At the PBE+D3 level, Ga2GeSiO7 (space group Cm) (remark: doubtful: it includes the strain energy of another functional's geometry) shows a ΔEf of -2.0 eV atom⁻¹. According to DFT-r2SCAN, Zr2N2O (space group I4/mmm) has a ΔEf of -2.4 eV atom⁻¹. According to DFT-PBEsol, Ga2In4N3As3 (space group Cm, no. 8) has a ΔEf of 0.0 eV atom⁻¹. According to DFT-r2SCAN, the potassium lanthanum zirconium oxide KLaZr2O6 (space group Fm-3m, no. 225) (remark: doubtful: it includes the strain energy of another functional's geometry) has a ΔEf of -3.4 eV atom⁻¹. At the SCAN level, ordered Ge0.875Si0.125 (space group P3m1, no. 156) (remark: doubtful: it includes the strain energy of another functional's geometry) shows a ΔEf of 0.0 eV atom⁻¹. At the DFT-r2SCAN level, PbTaAsO6 (space group P312) shows a ΔEf of -2.1 eV atom⁻¹. At the PBE+D3 level, AlB5P6 (space group P-62m, no. 189) shows a ΔEf of 0.1 eV atom⁻¹. At the PET-OMat-S (machine-learned potential) level, intermetallic CuCoNiAl3 (space group P3m1, no. 156) shows a ΔEf of -0.5 eV atom⁻¹. According to PBE+U, the barium manganese oxide BaMn4O9 (space group Pmmn, no. 59) has a ΔEf of -2.0 eV atom⁻¹. At the MACE-MPA-0 (machine-learned potential) level, NbAs2 (space group I4/mmm) shows a ΔEf of -0.4 eV atom⁻¹. At the PW91 level, rock-salt scandium monosulfide shows a ΔEf of -2.0 eV atom⁻¹. When it is measured, the formation enthalpy is -413 kJ/mol (powder, 298 K, mass-loss Knudsen effusion). According to DFT-PBEsol, ordered AlP0.75Sb0.25 (space group R3m, no. 160) has a ΔEf of -0.4 eV atom⁻¹.